Computed values

Q: What does PBE give for TiMo2Si6 [No. 21]?
A: The calculated electronic band gap is 0.00 eV.

Q: What does WC give for Sn4S6TeSe [No. 160]?
A: The calculated electronic band gap is 0.17 eV.

Q: What does HSEsol give for an isolated sheet of boron phosphide [No. 194] (5 layers)?
A: The calculated electronic band gap is 0.30 eV.
In the lab, bulk BP (F-43m) shows a band gap of 2.0 eV (300 K).

Q: What does PBE give for BiSbS3 [R3m]?
A: The calculated electronic band gap is 0.39 eV.